With PBEsol, we obtain for tetragonal Mn<sub>2</sub>CoAu (space group P4/mmm) (remark: not the ground state; without LO-TO splitting) a top optical phonon of 278 cm⁻¹.
Calculations on the Sn<sub>Te</sub><sup>0</sup> defect in trigonal Sn<sub>2</sub>S<sub>2</sub>SeTe (space group P3m1) (-0.75% biaxial strain in the (0001) plane of the ordered structure, 24-atom supercell) with r2SCAN+rVV10 yield a density of states within about 0.4 eV of the Fermi level of 0.298 states/eV per atom.
Calculations on the (11-20) surface of MoP (space group P-6m2) (6.4 Å film) with PBE yield a work function of 4.43 eV.
With PBE+D3(BJ), we obtain for a 2D form of gallium selenide an electron affinity of 4.08 eV.
With PBEsol, we obtain for rhombohedral Al<sub>2</sub>InGaO<sub>6</sub> (space group R3) a shear modulus (Hill average) of 108.6 GPa, a Young's modulus (Hill average) of 277.1 GPa, an elastic constant C11 of 394.5 GPa, an elastic constant C12 of 162.9 GPa, an elastic constant C13 of 109.1 GPa and an elastic constant C33 of 322.1 GPa.
Calculations on the (100) facet of tetragonal strontium lanthanum gallate (space group I4mm) (thickness t = 9.6 Å) with HSE06@PBE yield an ionization potential of 5.62 eV.
With LDA, we obtain for the (001) facet of rutile-type palladium(II) fluoride (space group P4<sub>2</sub>/mnm) (thickness t = 8.7 Å) a work function of 5.85 eV.
Calculations on the Sn<sub>Mg</sub><sup>0</sup> defect in L12 Mg<sub>3</sub>Sn (cell size N<sub>atoms</sub> = 32) with PBEsol (remark: doubtful) yield a density of states within about 0.4 eV of the Fermi level of 0.407 states/eV per atom.
Calculations on the (11-20) facet of rhombohedral GaAl<sub>3</sub>AsSb<sub>3</sub> (space group R3m) (thickness t = 10.8 Å) with LDA (remark: doubtful: it includes the strain energy of another functional's geometry) yield a surface energy of 0.71 J/m².
Calculations on Zr2SnPbH6 (space group Amm2) with PBEsol (remark: doubtful: it includes the strain energy of another functional's geometry) yield an energy of formation of -0.23 eV per atom.
With HSE03, we obtain for orthorhombic chromium sulfide bromide (space group Pmmn) a largest spin moment on one atom of 3.046 μB. In the lab, CrSBr (Pmmn) shows an ordered moment of 3.09 μB (orthorhombic FeOCl-type, for Cr, 1.8 K, neutron powder diffraction).
With PBEsol, we obtain for trigonal Zn<sub>2</sub>SeTe (space group P3m1) a volume of 25.2 Å³ per atom.